formula	symmetry	system	method	result	observed
K3Ta2BiO9	P-3m1	+0.75% biaxial strain in the (0001) plane	HSE06	unit cell dimension a 5.745 Å; lattice constant c 6.951 Å; density 6.955 g/cm^3; ⟨dNN⟩ 2.167 Å; shortest O nearest-neighbour distance 1.983 Å; maximum first-shell bond length around oxygen 2.083 Å	-
ZnNaCs₂F₆	Fm3̄m, cubic	at 16 GPa	r2SCAN	unit cell dimension a 8.107 Å; density 5.836 g/cm^3; ⟨dNN⟩ 2.124 Å; shortest Cs nearest-neighbour distance 2.869 Å; maximum first-shell bond length around cesium 2.869 Å; ΔV/V0 -19.08 %	-
SnH₄	C2/c, monoclinic	at 1 GPa	HSE06+D3	unit cell dimension a 8.623 Å; b lattice parameter 4.326 Å; lattice constant c 8.587 Å; density 2.972 g/cm^3; ⟨dNN⟩ 1.702 Å; shortest H nearest-neighbour distance 1.702 Å	SnH4 (C2/c): a = 8.874, b = 4.547, c = 8.757 Å (5 K, neutron powder diffraction, on the paper's own axes)
Al₂PAs	P4̄m2, tetragonal	-	r2SCAN	unit cell dimension a 3.940 Å; lattice constant c 5.573 Å; density 3.068 g/cm^3; ⟨dNN⟩ 2.400 Å; shortest As nearest-neighbour distance 2.440 Å; maximum first-shell bond length around arsenic 2.440 Å	-
AuIr₂Ta	Immm, orthorhombic	-	r2SCAN	unit cell dimension a 4.047 Å; b lattice parameter 4.050 Å; lattice constant c 7.616 Å; density 20.28 g/cm^3; ⟨dNN⟩ 2.778 Å; mean interatomic distance between gold and its 12 nearest neighbouring atoms 2.807 Å	-
Hg₃CdRh₂	Cmmm, orthorhombic	-1.5% uniaxial strain along [010]	r2SCAN	unit cell dimension a 4.243 Å; b lattice parameter 12.69 Å; lattice constant c 3.992 Å; density 14.22 g/cm^3; ⟨dNN⟩ 2.837 Å; shortest Cd nearest-neighbour distance 2.905 Å	-
CuCa₂O₃	Immm, orthorhombic	+2% biaxial strain in the (100) plane	r2SCAN	unit cell dimension a 3.221 Å; b lattice parameter 3.860 Å; lattice constant c 12.34 Å; density 4.149 g/cm^3; ⟨dNN⟩ 2.088 Å; shortest Ca nearest-neighbour distance 2.378 Å	CuCa2O3 (Immm): a = 3.259, b = 3.779, c = 12.239 Å (diffraction, on the paper's own axes); unstrained CuCa2O3 (Immm): density 4.21 g/cm³ (single crystal, X-ray density)
Mg3ZnO4	P-6m2	+1% uniaxial strain along [11-20]	r2SCAN	unit cell dimension a 3.469 Å; lattice constant c 8.428 Å; density 3.794 g/cm^3; ⟨dNN⟩ 2.010 Å; shortest O nearest-neighbour distance 2.010 Å; maximum first-shell bond length around oxygen 2.137 Å	-